Simulation summary

* GeSiS3 [P21/c]: HSE06 magnetization M 0.00 Bohr magnetons per atom
* orthorhombic Fe4Ni [Fmmm, orthorhombic], (1 1 3) slab: r²SCAN surface formation energy 2.50 J/m²
* CaAuBi [F-43m], (331) surface: r²SCAN surface formation energy 0.77 J/m²
* tetragonal strontium nickel tungstate, start: r²SCAN: G₀W₀@r2SCAN G0W0 quasiparticle band gap (r2SCAN starting point) 3.76 eV, smallest same-spin direct gap from G0W0 on top of r²SCAN 3.84 eV, CBM exchange splitting ΔE_ex (G₀W₀/r²SCAN) 0.00 eV, valence band edge spin splitting (G0W0 on r2SCAN) 0.00 eV; vs expt.: optical gap = 3.17 eV (from a Tauc plot for direct transitions, at room temperature, by diffuse reflectance, on a powder)
* Y3VO6 [R-3]: HSE06 ΔH_f -3.49 eV atom⁻¹
* trigonal BaCa2MgSi2O8 [P-3, trigonal], (0001) slab: r²SCAN surface formation energy 1.07 J/m²
* orthorhombic CaCTeO5 [Pbca, orthorhombic]: r²SCAN bulk elastic modulus 62 GPa
* rhombohedral Y3ScO6 [R-3, rhombohedral]: r²SCAN magnetization M 0.00 Bohr magnetons per atom
* hexagonal cadmium(II) telluride: r2SCAN+rVV10 E(NaCl-type) − E(this structure) 116 meV atom⁻¹
* D024 ZrPt3 [P63/mmc, hexagonal]: r²SCAN average volume per atom 16.3 Å³/atom; vs expt.: ZrPt3 (Pm-3m): volume = 15.88 Å³/atom (diffraction)
* alpha-gallium(II) telluride: HSE06 theoretical bandgap 1.68 eV; vs expt.: band gap = 1.79 eV (roughly, extrapolated from 10 K, by photoreflectance, on a single crystal)
* rhombohedral InGaSeS2 [R3m, rhombohedral]: r2SCAN+rVV10 G-modulus 22 GPa, Young's modulus 56 GPa
* rhombohedral Mg3Ni3MnO8 [R-3m, rhombohedral]: r2SCAN+U energy gain ΔE of the spin-spiral (SS) state vs. the lowest collinear state 0.0 meV per magnetic atom, turn angle per unit length of the magnetic spiral 0 ° per nm, departure from collinearity between the closest mutually rotated neighbouring moments in the spiral 0.00 °, fraction of the spin-twist energy cost canceled by competing exchange interactions 50 %
* triclinic disilver dimolybdate: r2SCAN+U average volume per atom 13.3 Å³/atom; vs expt.: volume = 13.36 Å³/atom (diffraction)
* tetragonal ordered Sn0.5Ge0.5O2 [P-421m, tetragonal]: r²SCAN bulk elastic modulus 224 GPa
* stannite Cu2HgGeTe4 [I-42m, tetragonal]: HSE06 theoretical direct band gap 0.42 eV, theoretical E_g^SOC 0.13 eV